Simulation summary

1. ThPBr (R-3m): r2SCAN+D4 volume per atom 31.1 Å3/atom
2. F₆SnSr₂ (Cmcm): r2SCAN+rVV10 volume per atom 17.0 Å3/atom
3. AlLiO₂ (P4₁2₁2): r2SCAN meta-GGA volume per atom 10.4 Å3/atom; vs experiment: volume 10.43 Å³/atom (345 K, diffraction)
4. AlAs₄Si₂Tl (C2/m): r2SCAN+rVV10 volume per atom 26.0 Å3/atom